First-principles data

NbSi4C5 [R3m], neutral Si-on-Nb antisite defect (SiNb), 40-atom cell, from the pure elements
functional: PBEsol
E_f: -0.7 eV

Cs2SnCl2At2 [I4/mmm], Bi dopant on a Sn site (BiSn), 1 in 5
functional: LDA
remark: doubtful
substitution energy: 1.3 eV

Sr3MgV2O9 [P-3m1], Si dopant on a vanadium site (Si_V), 1 in 6
functional: r2SCAN
cell parameter a: 5.453 Å
c-axis length: 6.690 Å
average nearest-neighbor distance at the 6-coordinate dopant site: 1.805 Å
per-atom volume change ΔV/V0: -0.868 %

Ti2VSi3 [Amm2], (010) facet, 9.3 Å film
functional: PBEsol
electron work function: 4.5 eV

WMo2C3 [P-62m], Ge dopant on a C site (GeC), 1 in 18
functional: HISS
electronic density of states near the Fermi level (within about 0.4 eV): 0.145 states/eV per atom

Ta3W2Mo2P7 [P3m1], Ti dopant on a W site (TiW) (site 1 of 2), 1 in 6
functional: MACE-MPA-0 (machine-learned potential)
substitution energy: -1.9 eV

Fe3Ir [Pmmn], (100) facet, 6.0 Å film
functional: HISS
remark: doubtful: the result may owe much to the strain of another method's geometry
electron work function: 4.9 eV

Pd6BiO8 [Fm-3m], neutral vacant O site (VO), 30-atom cell
functional: HSE12s
electronic density of states near the Fermi level (within about 0.4 eV): 0.179 states/eV per atom

Pd4Mn5PtNi4 [Amm2]
functional: PBEsol
remark: not the ground state
ρ_calc: 10.19 g cm⁻³
⟨dNN⟩: 2.556 Å
cell parameter a: 3.877 Å
lattice parameter b: 3.875 Å
c-axis length: 24.53 Å
mean separation ⟨d⟩ between platinum and its 12 closest neighbors: 2.743 Å

cubic Laves phase TaCr2, Sn dopant on a Ta site (SnTa), 1 in 8
functional: MS-PBEl
electronic density of states near the Fermi level (within about 0.4 eV): 0.816 states/eV per atom

Sc2NS [P63/mmc], (11-20) facet, 8.3 Å film
functional: r2SCAN
electronic density of states near the Fermi level (within about 0.2 eV): 0.334 states/eV per atom

La2Ni4GeP3 [P-4m2], Si dopant on a Ge site (SiGe), 1 in 4
functional: MS1
electronic density of states near the Fermi level (within about 0.4 eV): 0.504 states/eV per atom

CaRhZn [Pnma], (110) facet, 11.1 Å film
functional: r2SCAN
electronic density of states near the Fermi level (within about 0.2 eV): 0.427 states/eV per atom

MgNi4Ga3 [R-3m], (10-10) facet, 5.9 Å film
functional: r2SCAN
specific surface energy: 1.7 J/m^2

SnBiSe3 [P21/m], (010) facet, 8.1 Å film
functional: r2SCAN+SOC
computed smallest direct gap: 1.156 eV

Cs2BaI4 [C2/m]
functional: HISS
computed smallest direct gap: 4.926 eV

CdHg3S2Te2 [R3m], (11-20) facet, 4.4 Å film
functional: HSE06
computed Eg: 2.1 eV

SrCa3Sn2O8 [Amm2]
functional: PBEsol
remark: doubtful
orientationally averaged effective hole mass (harmonic average): 1.258 m_0

RhPb2 [I4/mcm]
functional: HSE06
volume: 22 Å^3/atom
experiment: volume 21.64 Å³/atom (diffraction)

WNi3 [I4/mmm], (100) facet, 3.5 Å film
functional: HSE06
computed Eg: 0.0 eV

Sr2CN2F2 [P-3m1], (10-11) facet, 9.6 Å film
functional: r2SCAN+SOC
electron affinity χ: 0.9 eV

La2Pd6B [P-3m1], neutral B interstitial, 27-atom cell
functional: vdW-DF-cx
electronic density of states near the Fermi level (within about 0.4 eV): 0.307 states/eV per atom

CoPd3Ni3 [Imm2]
functional: HISS
remark: doubtful: the cells may be in different spin or electronic states, so their differences needn't come from the stated change
electronic density of states near the Fermi level (within about 0.4 eV): 0.268 states/eV per atom
spin polarization around the Fermi energy: -25.34 %

Sr3RhIn3Sn2 [P-62m]
functional: PBEsol
volume: 27 Å^3/atom